Calculated properties

| Crystal | Symmetry | Case | observed | Method | Remark | Result |
|---|---|---|---|---|---|---|
| YbCu$_{4}$Cd | F-43m, No. 216 | - | - | MS2 | doubtful | density of states within about 0.4 eV of the Fermi energy 0.484 states/eV per atom |
| MgBe$_{2}$Zn$_{2}$S$_{5}$ | R3m, No. 160 | aluminum on the zinc site (Al$_{Zn}$) (site 2 of 2), 1/6 substitution | - | GGA-PBEsol | - | computed largest gap near E$_{F}$ 2.640 eV; computed HOMO-LUMO gap 0.000 eV |
| Ru$_{2}$CoNiAl$_{4}$ | I4/mmm, No. 139 | - | - | r²SCAN | - | heat of formation -0.7 eV per atom |
| LaRhP | P6$_{3}$/mmc, No. 194 | (11-20) surface, 4.1 Å thick layer | - | GGA-PBEsol | - | density of states within about 0.2 eV of the Fermi energy 1.278 states/eV per atom |
| Hf6MnVN2 | Amm2 | - | - | HSE | - | magnetic moment per atom 0.6 μB per atom |
| W$_{3}$VS$_{7}$Te | P3m1, No. 156 | neutral sulfur vacancy (Vac$_{S}$) (site 4 of 7), vs. pure elements, 36 atoms/cell | - | r2SCAN+D3(BJ)-ATM | - | E$_{f}$ 3.7 eV |
| Ba$_{3}$CaRu$_{2}$O$_{9}$ | P6$_{3}$/mmc, No. 194 | neutral oxygen vacancy (V$_{O}$) (next to 2 Ru), periodic cell with 30 atoms | - | PBEsol+DMFT | not the ground state; doubtful: the result may owe much to the strain of another method's geometry | maximum PM-phase persistent d-shell moment 2.242 Bohr magnetons; max. d-shell μ$_{inst}$ 2.589 Bohr magnetons |
| Sr$_{2}$RuPt$_{3}$Ge$_{4}$ | P-4m2, No. 115 | neutral strontium antisite on the platinum site (Sr$_{Pt}$) (5-fold site), periodic cell with 30 atoms | - | r²SCAN | - | density of states within about 0.4 eV of the Fermi energy 0.375 states/eV per atom |
| BaPdInSn$_{2}$ | I4mm, No. 107 | (100) surface, 7.3 Å thick layer | - | HSE | doubtful | density of states within about 0.2 eV of the Fermi energy 0.397 states/eV per atom |
| Fe$_{2}$Pt$_{2}$Pd$_{5}$ | C2/m, No. 12 | (010) surface, 3.8 Å thick layer | - | HISS | - | computed E$_{gap}$ 0.0 eV |
| GaSb | - | tungsten on the gallium site (W$_{Ga}$), 1/16 substitution | - | SevenNet-0 (machine-learned potential) | - | substitution energy 3.0 eV |
| Mg$_{4}$RhNi | P4/mmm, No. 123 | (110) surface, 11.0 Å thick layer | - | LDA | - | density of states within about 0.2 eV of the Fermi energy 0.468 states/eV per atom |
| Ba3ZrTi2O9 | P-3m1 | neutral Ti vacancy, 30-atom cell, from the pure elements | - | GGA-PBEsol | - | E$_{f}$ 15.5 eV |
| Pd7Ni5 | - | (100) film, about 11 Å thick, with Cu for the outermost Ni | - | HSE | - | computed E$_{gap}$ 0.0 eV |
| Co3PdNi | R3m | (11-20) surface, 5.1 Å film | - | PET-OMat-S (machine-learned potential) | - | surface energy σ 2.0 J/m^2 |
| IrRhAl$_{2}$ | Fm-3m, No. 225 | (110) surface, 10.5 Å thick layer | - | r²SCAN | - | avg. NN distance r$_{NN}$ 2.535 Å; slab thickness d between the centres of the outermost atoms 8.617 Å; minimum nearest-neighbour distance 2.485 Å |
| CaNbBi$_{2}$O$_{8}$ | Cmmm, No. 65 | (010) surface, 3.6 Å thick layer | - | HSE | - | computed E$_{gap}$ 0.0 eV |
| CoAuAgSn$_{2}$ | P3m1, No. 156 | (11-20) surface, 8.7 Å thick layer | - | r²SCAN | - | density of states within about 0.2 eV of the Fermi energy 0.416 states/eV per atom; DOS spin polarization near E$_{F}$ -2.84 %; highest spin moment of any atom 1.861 Bohr magnetons |
| CoAg | P3m1, No. 156 | - | - | HSE12 | - | magnetic moment per atom 1.1 μB per atom |
| Y3AuAl3Ge2 | P31m | Lu substituting for Y, 1 in 9 | - | r2SCAN+D3(BJ)-ATM | - | substitution energy 0.2 eV |
| Sr2VPO7 | Cm | - | - | HSE | - | computed largest gap near E$_{F}$ 5.119 eV; computed HOMO-LUMO gap 5.119 eV |
| Ti$_{2}$GaC MAX phase | - | lead on the titanium site (Pb$_{Ti}$), 1/16 substitution | - | GGA-PBEsol | - | density of states within about 0.4 eV of the Fermi energy 0.371 states/eV per atom |
| Ag$_{2}$CdO$_{4}$ | I4$_{1}$/a, No. 88 | - | - | r²SCAN | - | average electron effective mass 2.45 m_0 |
| LiCaCoH$_{6}$ | - | (110)-oriented slab, thickness of about 9 Å, with substitution of the outermost H by Br | - | vdW-DF2 | - | magnetic moment per atom 0.0 μB per atom |
| Na$_{4}$SnSe$_{4}$ | P-42$_{1}$c, No. 114 | (001) surface, 10.9 Å thick layer | bulk Na4SnSe4 (tetragonal): band gap = 2.17 eV (single crystal) | HSE | - | computed E$_{gap}$ 2.6 eV |
| Y2ScGa2 | P4/mbm | Sn substituting for Ga, 1 in 12 | - | BEEF-vdW | - | density of states within about 0.4 eV of the Fermi energy 0.997 states/eV per atom |
| TiO$_{2}$-II | Pbcn, No. 60 | - | TiO2 (Pbcn): band gap = 3.18 eV (powder, nanostructure, valence-loss EELS and UV-VIS diffuse reflectance) | HSE | - | computed largest gap near E$_{F}$ 4.193 eV; computed HOMO-LUMO gap 4.193 eV |
| Tl$_{2}$MnCl$_{2}$Br$_{4}$ | I4/mmm, No. 139 | neutral chlorine antisite on the manganese site (Cl$_{Mn}$), periodic cell with 36 atoms | - | HSE | - | computed largest gap near E$_{F}$ 0.407 eV; total spin moment m$_{s}$ of the cell 10 Bohr magnetons; highest spin moment of any atom 3.450 Bohr magnetons |
| Mo$_{2}$Si$_{3}$C$_{5}$ | Cm, No. 8 | - | - | r²SCAN | - | cell length a 5.695 Å; unit-cell parameter b 15.28 Å; cell length c 3.179 Å |
| NbMoRuC | P-6m2 | (11-20) surface, 4.5 Å film | - | r2SCAN+D3(BJ)-ATM | - | density of states within about 0.2 eV of the Fermi energy 0.787 states/eV per atom |
| V6CrGe | Pm-3 | - | - | HSE | - | density of states within about 0.4 eV of the Fermi energy 0.611 states/eV per atom |
| Mg$_{2}$Zn$_{3}$Al$_{2}$ | C2/m, No. 12 | (110) surface, 11.1 Å thick layer | - | PBEsol+D3(BJ) | - | density of states within about 0.2 eV of the Fermi energy 0.356 states/eV per atom |